Calculated properties

Q: What does DFT (PBEsol) give for PtZrGe (space group F-43m)?
A: The lattice constant a is 6.128 Å, the density is 10.36 g/cm³, the mean distance to the nearest neighbour is 2.653 Å and the shortest distance between two atoms is 2.653 Å.

Task: estimate the PBEsol+D3 result for corundum-type In2O3 (space group R-3c).
Answer: formation energy -1.7 eV/atom
Measurements on it find a formation enthalpy of -925.92 kJ/mol (α, 298 K).

Q: What does DFT (PBEsol) give for a neutral As-on-P antisite (site 3 of 3) in Ta2Mo2AsP3 (space group Cm) (24-atom cell, from the pure elements)?
A: The formation energy is 0.9 eV.

Q: What does DFT (r2SCAN) give for GaBNP (space group Pmn21)?
A: The computed widest gap near the Fermi level is 1.209 eV and the computed gap between filled and empty levels is 1.209 eV.

Task: estimate the r²SCAN+D3(BJ) result for the (010) surface of In2GaAs2Sb (space group Imm2) (6.4 Å film).
Answer: computed band gap 0.5 eV

Q: What does PET-OMat-S (machine-learned potential) give for NiFe4 (space group Fmmm)?
A: The lowest optical phonon at the zone centre (negative if imaginary) is 50.26 cm⁻¹.

Q: What does PBE+D3(BJ) give for a sheet of ZrVSe2Te2 (space group Pm) (2 layers)?
A: The density of states within about 0.2 eV of the Fermi level is 0.508 states/eV per atom, the spin polarisation near the Fermi level is 61.70 % and the largest spin moment on one atom is 1.377 μB.

Task: estimate the DFT (r2SCAN) result for a P substitutional on B in hexagonal ReB2 (6.25% P substitution).
Answer: lattice constant a 2.942 Å, lattice constant c 7.510 Å, mean distance from the doped site to its 3 nearest neighbours 1.983 Å and change in volume per atom 2.978 %

Task: estimate the DFT-LDA result for the (001) surface of TiAl2 (space group I41/amd) (12.1 Å film).
Answer: work function 4.5 eV

Q: What does HSE03 give for the (100) surface of YNbO4 (space group P21) (5.1 Å film)?
A: The computed smallest direct gap is 4.051 eV.
Measurements on bulk YNbO4 (monoclinic fergusonite, C2/c) find a band gap of 4.56 eV (powder, 300 K, diffuse reflectance).

Task: estimate the DFT (PBEsol) result for a (110)-oriented surface of NiFeMn (space group I4mm) (8.6 Å thin film) (remark: doubtful).
Answer: net magnetic moment 1.6 μB/atom

Q: What does HSE06@PBE give for a (110)-oriented surface of PtNa2H6 (space group Fm-3m) (5.1 Å thin film)?
A: The electron affinity is 1.7 eV.

Q: What does PET-MAD-S 1.6 (machine-learned potential) give for NbTaC2 (space group P4/mmm)?
A: The shear modulus (Hill average) is 134.9 GPa, the Young's modulus (Hill average) is 340.2 GPa and the energy of mixing from TaC and NbC in the Fm-3m structure is -10.62 meV/atom.

Task: estimate the DFT (r2SCAN) result for Hg4TiGeSe8 (space group C2).
Answer: density 6.666 g/cm³, mean distance to the nearest neighbour 2.478 Å, lattice constant a 8.186 Å, lattice constant b 11.54 Å, lattice constant c 8.197 Å and β of the conventional cell 90.02 °

Q: What does DFT (PBE) give for a (001)-oriented surface of GeSi3 (space group Cmcm) (slab thickness 3.9 Å, H-passivated)?
A: The computed band gap is 2.1 eV.

Task: estimate the r²SCAN+rVV10 result for an I substitutional on S (next to 3 Ta) in MoTaS2Se2 (space group P3m1) (1 out of 8).
Answer: density of states within about 0.4 eV of the Fermi level 0.232 states/eV per atom

Task: estimate the LAK result for an Al substitutional on Si in A15 Cr3Si (1 out of 8) (remark: doubtful: it includes the strain energy of another functional's geometry).
Answer: substitution energy 1.0 eV

Q: What does DFT (PBEsol) give for a (101)-oriented surface of Ta2Si (space group I4/mcm) (5.8 Å thin film)?
A: The surface energy is 2.9 J/m2.

Task: estimate the PBE+D3(BJ) result for a Se substitutional on S (next to 3 W) in MoWS2Te2 (space group P3m1) (1 out of 8).
Answer: lattice constant a 3.327 Å, lattice constant c 12.87 Å, mean distance from the doped site to its 3 nearest neighbours 2.545 Å and change in volume per atom 1.059 %

Q: What does DFT-LDA give for GaIn2As3 (space group P3m1)?
A: The volume is 26 Å³/atom.

Q: What does DFT-LDA give for a (11-20) film of NbN (about 9 Å thick)?
A: The work function is 4.3 eV.

Q: What does RPBE give for AlGa3N4 (space group Pm) (remark: doubtful: it includes the strain energy of another functional's geometry)?
A: The formation energy is -0.4 eV/atom.

Task: estimate the DFT (PBEsol) result for the (11-20) surface of Mg2AsCl (space group R3m) (4.4 Å film).
Answer: ionization energy 5.4 eV

Task: estimate the r²SCAN+D4 result for a neutral Al vacancy in AlSb (space group F-43m) (32-atom cell) (remark: doubtful: the moment doesn't fit the electron count, so bands are partly filled on this k-mesh).
Answer: computed widest gap near the Fermi level 1.216 eV and computed gap between filled and empty levels 0.000 eV
As measured, undoped AlSb (zincblende, F-43m) has a band gap of 1.58 eV (300 K).